Within DFT (PBEsol), an In2Sn(100) slab in C2/m (10.0 Å thick film) is found to have an average distance from each atom to its closest neighbor of 3.061 angstrom, a slab thickness between the outermost nuclei of 8.285 angstrom and a minimum interatomic distance of 3.000 angstrom.
Within DFT (PBEsol), a neutral Rh monovacancy in Mg2RhAu in P4/mmm (32-atom supercell, referenced to the pure elements) is found to have an E_f of 1.3 eV.
Bi replacing Sb in Ca6PdSb2 in P-62m (1-in-6 replacement) was studied in r2SCAN meta-GGA, where its energy of substitution equals 0.4 eV.
Within WC, RhPt3 in Pm-3m (remark: doubtful: it includes the strain energy of another functional's geometry) is found to have a formation enthalpy of 0.0 eV per atom.
Within HSE03, Au6InSb in Pmm2 (remark: doubtful: it includes the strain energy of another functional's geometry) is found to have an excess enthalpy over a mechanical mixture of Pmmn Au3In and Pmmn Au3Sb of -4.472 meV atom⁻¹.
As measured, MgO2 (Pa-3) has an optical gap of 4.41 eV (nanostructure, UV-Vis absorption). Within DFT (PBEsol), B substituting for O in MgO2 in Pa-3 (3.12% B) is found to have a computed maximum gap around the Fermi energy of 2.070 eV and a computed HOMO-LUMO energy gap ΔE_HL of 0.000 eV.
Sr2PdGa3 in P-6m2 was studied in r2SCAN-L (remark: doubtful: it includes the strain energy of another functional's geometry), where its formation enthalpy equals -0.6 eV per atom.
Ga2Te3 in Cc was studied in HSE06 hybrid DFT, where its average volume per atom equals 32 Å3/atom.
P replacing S (site 1 of 2) in a sheet of Zr3S5Te (1-in-20 replacement) was studied in DFT (PBEsol) (remark: doubtful), where its work function φ equals 6.0 eV.
RuCuAl3 in I4mm was studied in DFT (PBEsol), where its formation enthalpy equals -0.4 eV per atom.
Co6Hf2ZrSi6 in Fmmm was studied in MS1, where its density of states within about 0.4 eV of the Fermi energy equals 0.416 states/eV per atom.
SmAgPb in Cmc2_1 was studied in DFT (PBEsol), where its a equals 4.881 angstrom, its b equals 8.448 angstrom, its c-axis lattice parameter equals 7.400 angstrom, its D_calc equals 10.13 g/cm3, its average distance from each atom to its closest neighbor equals 2.977 angstrom and its average distance from Ag to its 10 nearest neighbors equals 3.207 angstrom.